Calculated properties

## ordered Cd0.5Zn0.5Te [R3m]
DFT-PBE results
a: 4.519 Å
c lattice constant: 22.27 Å
density ρ: 5.478 g/cm³
⟨dNN⟩: 2.726 Å
minimum atomic pair distance r_min: 2.674 Å

## scandium indium aluminum nitride Sc2InAl2N5 [R-3m]
DFT-PBEsol results
a: 3.089 Å
c lattice constant: 37.55 Å

## TiNbO4 [Cmmm]
DFT (LDA) results
a: 6.555 Å
lattice parameter b: 6.674 Å
c lattice constant: 2.939 Å

## intermetallic TiCuAl4 [I-4m2], Pt_{Cu} defect, 1 in 4
DFT-PBE results
a: 3.936 Å
c lattice constant: 23.59 Å
average bond length at the dopant site (12 nearest neighbors): 2.793 Å
ΔV_atom/V_atom: 0.343 %

## lead tin oxide PbSnO2 [Imma]
rev-vdW-DF2 results
a: 5.536 Å
lattice parameter b: 5.592 Å
c lattice constant: 9.956 Å
density ρ: 7.714 g/cm³
⟨dNN⟩: 2.257 Å
average spacing between adjacent layers: 4.978 Å

## Ga2In3P3As2 [Cm], Ge_{P} defect (site 3 of 3), 1 in 9
DFT-PBE results
a: 13.82 Å
lattice parameter b: 4.141 Å
c lattice constant: 10.22 Å
average bond length at the dopant site (4 nearest neighbors): 2.563 Å
ΔV_atom/V_atom: 0.800 %

## yttrium monoaluminate (YAlO3) [R-3c]
DFT-PBE results
a: 5.305 Å
c lattice constant: 12.75 Å
density ρ: 5.254 g/cm³
⟨dNN⟩: 1.975 Å
average bond length from Y to its 3 closest atoms: 2.246 Å
measured: YAlO3 (perovskite, Pnma): density 5.37 g/cm³ (single crystal)

## ordered Hf0.75Ti0.25N [Pm-3m], Nb_{Ti} defect, 1 in 4
DFT-PBEsol results
a: 4.442 Å
average bond length at the dopant site (6 nearest neighbors): 2.277 Å
ΔV_atom/V_atom: 0.440 %

## alpha-CrSr2O4 [I4/mmm]
DFT-PBEsol results
a: 3.751 Å
c lattice constant: 12.52 Å
density ρ: 5.488 g/cm³
⟨dNN⟩: 2.072 Å
minimum atomic pair distance r_min: 1.876 Å
measured: a = 3.819, c = 12.505 Å (powder XRD)

## β-lithium orthophosphate, S_{O} defect (site 2 of 3), 1 in 16
DFT-r2SCAN results
a: 6.174 Å
lattice parameter b: 5.322 Å
c lattice constant: 4.902 Å
mean distance between the dopant and the closest atom: 1.989 Å
ΔV_atom/V_atom: 5.771 %

## Zn6SeS2Te3 [P31m], Li_{Zn} defect (next to 2 S, 1 Se and 1 Te), 1 in 18
DFT-PBEsol results
a: 7.014 Å
c lattice constant: 6.734 Å
average bond length at the dopant site (4 nearest neighbors): 2.555 Å
ΔV_atom/V_atom: -0.346 %

## lithium thallium telluride Li3TlTe3 [Pm-3m]
DFT-PBE results
a: 6.025 Å
density ρ: 4.616 g/cm³
⟨dNN⟩: 3.013 Å
average bond length from Li to its 4 closest atoms: 3.013 Å

## ZrHfS2Te2 [P3m1], I_{Te} defect (next to 3 Hf), 12.5% I
PBE+D3(BJ) results
a: 3.755 Å
c lattice constant: 12.48 Å
average bond length at the dopant site (3 nearest neighbors): 2.937 Å
ΔV_atom/V_atom: 0.231 %

## CSi3 [P3m1]
DFT-r2SCAN results
a: 3.405 Å
c lattice constant: 5.864 Å

## ZrPCl [P3m1], O_{Cl} defect, under +2.4% of biaxial strain in the (0001) plane, 1 in 9
PBE+D3(BJ) results
a: 3.744 Å
c lattice constant: 5.816 Å
average bond length at the dopant site (3 nearest neighbors): 2.119 Å
ΔV_atom/V_atom: -0.873 %

## In2NAs [R3m], Sn substituting for In (3-fold site), 25% Sn
DFT-PBEsol results
a: 3.931 Å
c lattice constant: 19.47 Å
average bond length at the dopant site (3 nearest neighbors): 2.314 Å
ΔV_atom/V_atom: 2.053 %

## trigonal InSc3Al2N6 [P3m1, no. 156], Hg-on-Sc substitution (site 2 of 3), 1 of 9 replaced
DFT-PBE results
a: 3.403 Å
c lattice constant: 16.36 Å
average bond length at the dopant site (4 nearest neighbors): 2.277 Å
ΔV_atom/V_atom: 1.430 %

## indium gallium aluminum arsenide In2Ga2AlAs5 [Cm], Hg_{In} defect (site 1 of 2), 1 in 6
DFT-PBEsol results
a: 7.126 Å
lattice parameter b: 4.123 Å
c lattice constant: 17.08 Å
average bond length at the dopant site (4 nearest neighbors): 2.575 Å
ΔV_atom/V_atom: -0.534 %

## ordered Cd0.25Zn0.75O [P3m1], Al_{Zn} defect (site 1 of 3), 16.7% Al
DFT-PBE results
a: 3.299 Å
c lattice constant: 11.44 Å
average bond length at the dopant site (4 nearest neighbors): 1.897 Å
ΔV_atom/V_atom: 0.011 %

## Zn6S5Se [P3m1], As_{S} defect (site 1 of 5), 20% As
DFT-r2SCAN results
a: 3.822 Å
c lattice constant: 19.40 Å
average bond length at the dopant site (4 nearest neighbors): 2.459 Å
ΔV_atom/V_atom: 1.866 %

## magnesium cadmium zinc oxide MgCdZnO3 [P2_1]
DFT-PBEsol results
a: 3.366 Å
lattice parameter b: 5.200 Å
c lattice constant: 9.128 Å

## 2H-molybdenum(IV) selenide [P6_3/mmc]
PBE+D3(BJ) results
a: 3.278 Å
c lattice constant: 12.73 Å
measured: a = 3.3, c = 12.8 Å (hexagonal)

## zinc aluminum sulfide Zn3Al2S6 [R3]
DFT-PBEsol results
a: 6.506 Å
c lattice constant: 18.22 Å

## W2NbC2N [P3m1]
DFT (LDA) results
a: 2.902 Å
c lattice constant: 8.499 Å

## cubic barium metastannate
DFT-PBEsol results
a: 4.123 Å
density ρ: 7.202 g/cm³
⟨dNN⟩: 2.232 Å
average bond length from Ba to its 12 closest atoms: 2.916 Å
measured: a = 4.116 Å (cubic), density 7.24 g/cm³ (cubic, 298 K)

## sodium magnesium arsenide NaMgAs [P4/nmm], under -2.4% of biaxial strain in the (001) plane
DFT-PBE results
a: 4.313 Å
c lattice constant: 7.281 Å
measured: unstrained NaMgAs (P4/nmm): a = 4.422, c = 7.138 Å (diffraction)

## Ga2AsSb [Pmm2], Sn substituting for As (site 3 of 3), 8.33% Sn
DFT-r2SCAN results
a: 4.175 Å
lattice parameter b: 4.188 Å
c lattice constant: 17.81 Å
average bond length at the dopant site (4 nearest neighbors): 2.608 Å
ΔV_atom/V_atom: 0.944 %

## tungsten vanadium sulfide WVS4 [P-6m2]
PBE+D3(BJ) results
a: 3.147 Å
c lattice constant: 11.84 Å

## Si5Ge3 [P-43m]
DFT-PBEsol results
a: 5.511 Å

## intermetallic Fe2Co3 [I4/mmm]
DFT-PBE results
a: 2.832 Å
c lattice constant: 14.17 Å

## lead tin titanium oxide Pb2SnTiO6 [P4mm]
DFT-PBEsol results
a: 5.615 Å
c lattice constant: 4.176 Å

## Sb4Se3Te3 [Pm]
PBE+D3(BJ) results
a: 7.173 Å
lattice parameter b: 4.147 Å
c lattice constant: 9.953 Å
density ρ: 6.389 g/cm³
⟨dNN⟩: 2.922 Å
interaxial angle β in the conventional cell: 103.7 deg